[r²SCAN+D3(BJ)] monoclinic MgSnO3 [P21/m, no. 11]: mean atomic volume = 13.6 Å^3/atom
[PBEsol] B20 NiSi [P213, no. 198]: mean atomic volume = 11.2 Å^3/atom; vs measured: NiSi (Pnma): volume = 12.09 Å³/atom (diffraction)
[PET-OMat-S (machine-learned potential)] tetragonal ZnMoO4 [I41/a, no. 88], pressure: 12 GPa: mean atomic volume = 10.4 Å^3/atom; vs measured: ZnMoO4 (P-1) at ambient pressure: volume = 14.27 Å³/atom (diffraction)
[PET-OMAD-S (machine-learned potential)] trigonal PbHgS2 [P3m1, no. 156]: mean atomic volume = 29.4 Å^3/atom
[PBEsol] orthorhombic Nb3CuAu2Zn6 [Cmmm, no. 65], under uniaxial strain of -2.4% in the [010] direction: mean atomic volume = 14.9 Å^3/atom
[HISS+SOC] tetragonal Zn4CuGaAs [P4/mmm, no. 123]: mean atomic volume = 16.3 Å^3/atom
[r²SCAN] tetragonal Zr2Ru3In [P4/mmm, no. 123]: mean atomic volume = 17.0 Å^3/atom
[r²SCAN] tetragonal ZrAuGe2 [P4/nmm, no. 129]: mean atomic volume = 18.1 Å^3/atom
[optB88-vdW] rhombohedral ordered Mg0.4Cd0.6S [R-3m, no. 166]: mean atomic volume = 19.5 Å^3/atom
[r²SCAN] KLaIn2I5Cl [P1]: mean atomic volume = 46.6 Å^3/atom
[r²SCAN] tetragonal ordered NaMgSb0.5As0.5 [P4/nmm, no. 129], superlattice period 2 + 2: mean atomic volume = 25.1 Å^3/atom
[BEEF-vdW] hexagonal Ca3Ag [P-6m2, no. 187]: mean atomic volume = 37.0 Å^3/atom
[HISS] tetragonal ScPt2Zn [I4/mmm, no. 139]: mean atomic volume = 15.6 Å^3/atom
[PBEsol] tetragonal PtGaSi [P4/nmm, no. 129]: mean atomic volume = 16.6 Å^3/atom
[MS0] tetragonal Hf3TaC2N2 [P4/mmm, no. 123]: mean atomic volume = 11.5 Å^3/atom
[GFN1-xTB (tight binding)] B4N2PAs [P3m1], at 3 GPa: mean atomic volume = 9.2 Å^3/atom